Calculated properties

## B6O (R-3m), at 4 GPa
optPBE-vdW results
volume: 7.3 A^3/atom
experimental value: B6O (R-3m) at ambient pressure: volume 7.37 Å³/atom (diffraction)

## ringwoodite (Mg2SiO4), -2.4% (001) biaxial strain
MACE-MPA-0+D3(BJ) (machine-learned potential) results
volume: 9.2 A^3/atom
experimental value: unstrained Mg2SiO4 (Fd-3m): volume 9.36 Å³/atom (diffraction)

## In6Sc4MgCa (C2/m, No. 12)
PET-OMAD-S (machine-learned potential) results
volume: 22.6 A^3/atom

## VWNbC3 (Amm2, No. 38)
DFT (r2SCAN) results
volume: 10.4 A^3/atom

## In2K2SiGe3O12 (P1, No. 1)
DFT (r2SCAN) results
volume: 13.1 A^3/atom

## AgZn3 (Cmmm, No. 65)
DFT (PBEsol) results
volume: 14.6 A^3/atom

## Ca2AsPS6 (R3, No. 146), -1% (0001) biaxial strain
DFT (LDA) results
volume: 22.2 A^3/atom

## NaLi2AcP2 (P-3m1), -3% biaxial strain in the (0001) plane
DFT (LDA) results
volume: 18.4 A^3/atom